Computed values

When a neutral Ba-on-Ti antisite in Ba2ZrTiO6 (Fm-3m) (40-atom cell) is calculated with HSE06, the calculated maximum gap around the Fermi energy is 3.878 eV and the calculated HOMO-LUMO energy gap ΔE_HL is 3.878 eV. Experimentally, undoped Ba2ZrTiO6 (alloy, Pm-3m) has a band gap of 3.3 eV (diffuse reflectance).

We ran r²SCAN on Cu2InAlS3Se (P1) and found that its calculated maximum gap around the Fermi energy is 1.029 eV and its calculated HOMO-LUMO energy gap ΔE_HL is 1.029 eV.

When a neutral missing boron atom (site 2 of 2) in BaBS3 (P1) (30-atom host supercell) is calculated with LDA (remark: doubtful), the calculated maximum gap around the Fermi energy is 1.527 eV.

We ran LDA on a neutral Cs vacancy in CsRbPtC2 (P3m1) (30-atom cell) and found that its calculated maximum gap around the Fermi energy is 1.211 eV and its calculated HOMO-LUMO energy gap ΔE_HL is 0.000 eV.

We ran HSE06 on a gold substitutional on mercury in silver mercuric iodide (P-42m) (on 1 of 4 sublattice sites) and found that its calculated maximum gap around the Fermi energy is 1.818 eV and its calculated HOMO-LUMO energy gap ΔE_HL is 0.000 eV. Experiment gives Ag2HgI4 (I-4) a band gap of 2.45 eV (nanostructure, diffuse reflectance).

When ferric orthophosphate (P-1) is calculated with HSE06, the calculated maximum gap around the Fermi energy is 4.119 eV, the calculated HOMO-LUMO energy gap ΔE_HL is 4.119 eV and the max. atomic spin moment m_s is 4.097 μB. Experimentally, FePO4 (Pnma) has an ordered moment of 4.15 μB (for Fe, at 2 K, by neutron diffraction, on a powder).

We ran r2SCAN+rVV10 on a lead substitutional on thallium (12-fold site) in AgTl3Te2 (P21/c) (on 1 of 12 sublattice sites) and found that its calculated maximum gap around the Fermi energy is 0.492 eV and its calculated HOMO-LUMO energy gap ΔE_HL is 0.000 eV.

We ran HSE06 on a copper substitutional on lithium in ferroelectric lithium metaniobate (25% Cu substitution) and found that its calculated maximum gap around the Fermi energy is 2.721 eV and its calculated HOMO-LUMO energy gap ΔE_HL is 2.721 eV. Experimentally, undoped LiNbO3 (R3c) has a band gap of 4.0 eV (approximate value).

When wurtzite BeO (P63mc) is calculated with r2SCAN-L, the calculated maximum gap around the Fermi energy is 8.084 eV and the calculated HOMO-LUMO energy gap ΔE_HL is 8.084 eV. As measured, BeO (P63mc) has a band gap of 10.6 eV (wurtzite).

We ran r²SCAN on a nitrogen substitutional on oxygen (site 1 of 3) in cadmium gallium oxide (Ama2) (on 1 of 24 sublattice sites) and found that its calculated maximum gap around the Fermi energy is 1.163 eV and its calculated HOMO-LUMO energy gap ΔE_HL is 1.163 eV. Experimentally, undoped CdGa2O4 (Fd-3m) has a band gap of 3.5 eV (powder, diffuse reflectance).

When K substituting for Na in NaVO2F2 (P21) (1 in 4) is calculated with DD-RSH-CAM, the calculated maximum gap around the Fermi energy is 6.276 eV and the calculated HOMO-LUMO energy gap ΔE_HL is 6.276 eV.

We ran B3PW91 on BaInCrF6 (P3m1) and found that its calculated maximum gap around the Fermi energy is 4.329 eV, its calculated HOMO-LUMO energy gap ΔE_HL is 4.329 eV and its max. atomic spin moment m_s is 2.846 μB.

When monoclinic Y4Al2O9 is calculated with MVS, the calculated maximum gap around the Fermi energy is 5.377 eV and the calculated HOMO-LUMO energy gap ΔE_HL is 5.377 eV.

We ran GAM on Pb2AlTaO6 (R-3) and found that its calculated maximum gap around the Fermi energy is 2.932 eV and its calculated HOMO-LUMO energy gap ΔE_HL is 2.932 eV.

We ran HSE06 on a neutral missing germanium atom in germanium(IV) selenide (I-42d) (30-atom host supercell) and found that its calculated maximum gap around the Fermi energy is 2.655 eV and its calculated HOMO-LUMO energy gap ΔE_HL is 2.655 eV. Experiment gives undoped GeSe2 (amorphous) an optical gap of 2.2 eV (optical absorption).

We ran HSE06+D3(BJ) on a neutral missing tungsten atom in NbW2ReSe8 (Imm2) (24-atom host supercell) and found that its calculated maximum gap around the Fermi energy is 0.237 eV and its calculated HOMO-LUMO energy gap ΔE_HL is 0.237 eV.

When ZrGeO4 (I41/a) is calculated with PBE0, the calculated maximum gap around the Fermi energy is 6.535 eV and the calculated HOMO-LUMO energy gap ΔE_HL is 6.535 eV.

We ran r²SCAN on ZnPbF6 (R-3) and found that its calculated maximum gap around the Fermi energy is 3.765 eV and its calculated HOMO-LUMO energy gap ΔE_HL is 2.553 eV.

We ran HSE06 on Te substituting for S in LiCNS (Pnma) (1 in 16) and found that its calculated maximum gap around the Fermi energy is 4.253 eV and its calculated HOMO-LUMO energy gap ΔE_HL is 4.253 eV.

When a neutral missing magnesium atom (site 1 of 2) in MgCd2Te3 (P3m1) (36-atom host supercell) is calculated with HSE06, the calculated maximum gap around the Fermi energy is 1.622 eV and the calculated HOMO-LUMO energy gap ΔE_HL is 0.000 eV.

When a neutral missing nitrogen atom in Mn2FeC6N6 (P-31m) (30-atom host supercell) is calculated with DD-r2SCANH (remark: doubtful), the calculated maximum gap around the Fermi energy is 3.354 eV, the calculated HOMO-LUMO energy gap ΔE_HL is 3.354 eV, the cell spin magnetic moment is 3 μB and the max. atomic spin moment m_s is 4.549 μB.

When Cs2SnZn2Te4 (P-1) is calculated with HSE12s+SOC, the calculated maximum gap around the Fermi energy is 0.955 eV and the calculated HOMO-LUMO energy gap ΔE_HL is 0.955 eV.

When neutral interstitial indium in InAl5As6 (R3) (24-atom host supercell) is calculated with TPSSh, the calculated maximum gap around the Fermi energy is 0.802 eV and the calculated HOMO-LUMO energy gap ΔE_HL is 0.000 eV.

We ran HSE06 on an arsenic substitutional on selenium in lithium hydroselenide (Cc) (on 1 of 24 sublattice sites) and found that its calculated maximum gap around the Fermi energy is 2.146 eV, its calculated HOMO-LUMO energy gap ΔE_HL is 2.146 eV and its cell spin magnetic moment is 1 μB.

We ran DD-PBE0 on MgGaAlSe3Te (P1) and found that its calculated maximum gap around the Fermi energy is 2.822 eV and its calculated HOMO-LUMO energy gap ΔE_HL is 2.822 eV.

We ran rMS-RPBEl on Al2SnO5 (Cmcm) and found that its calculated maximum gap around the Fermi energy is 3.785 eV and its calculated HOMO-LUMO energy gap ΔE_HL is 3.785 eV.

We ran r²SCAN on Ca4Sn3GeN8 (R-3m) and found that its calculated maximum gap around the Fermi energy is 1.874 eV and its calculated HOMO-LUMO energy gap ΔE_HL is 1.874 eV.

When a neutral missing zinc atom (site 2 of 2) in CdZn2Te3 (C2221) (24-atom host supercell) is calculated with MS-PBEl, the calculated maximum gap around the Fermi energy is 1.261 eV and the calculated HOMO-LUMO energy gap ΔE_HL is 0.000 eV.

When a neutral Ru vacancy in TiRuZn (I4mm) (27-atom cell) is calculated with ωB97X, the calculated maximum gap around the Fermi energy is 4.067 eV and the calculated HOMO-LUMO energy gap ΔE_HL is 4.067 eV.

We ran HSE06 on a zinc substitutional on cadmium (site 1 of 3) in ordered Mg0.25Cd0.75S (P3m1) (on 1 of 12 sublattice sites) and found that its calculated maximum gap around the Fermi energy is 2.582 eV and its calculated HOMO-LUMO energy gap ΔE_HL is 2.582 eV.

We ran MVS on a zirconium substitutional on scandium (site 3 of 4) in YSc4InN6 (P3m1) (on 1 of 12 sublattice sites) and found that its calculated maximum gap around the Fermi energy is 0.800 eV and its calculated HOMO-LUMO energy gap ΔE_HL is 0.000 eV.

When a neutral O vacancy (next to 1 La and 3 Y) in LaYCN2O2 (P3m1) (28-atom cell) is calculated with revM06, the calculated maximum gap around the Fermi energy is 3.891 eV and the calculated HOMO-LUMO energy gap ΔE_HL is 2.301 eV.